When RbKSnO3 [C2/c] is calculated with HSE06, the computed band gap is 3.84 eV.
When KYO2 [R-3m] is calculated with HSE06, the computed band gap is 5.62 eV.
We ran r²SCAN on C15 Mg2Th and found that its computed band gap is 0.00 eV.
When orthorhombic Ca5GePd2 [Ima2] is calculated with r²SCAN, the computed band gap is 0.00 eV.
When CaNi3 [R-3m] is calculated with r²SCAN, the computed band gap is 0.00 eV. In experiments on CaNi3 (R-3m), the band gap is 0 eV (a metal, no gap).
When rhombohedral AtOY [R-3m] is calculated with HSE06+D3, the computed band gap is 2.26 eV.
When tetragonal Be4KP3 [P4/mmm] is calculated with HSE06, the computed band gap is 1.30 eV.
When rhombohedral BHMg [R-3m] is calculated with r²SCAN, the computed band gap is 0.00 eV.
When half-Heusler PbPdZr [F-43m] is calculated with HSE06, the computed band gap is 0.53 eV.
When orthorhombic barium disilicate [Pmn21] is calculated with r²SCAN, the computed band gap is 5.52 eV.
When monoclinic Cl4GeSr [P21] is calculated with HSE06, the computed band gap is 4.54 eV.
We ran r²SCAN on Rh4GeSb2P [Pm] and found that its computed band gap is 0.00 eV.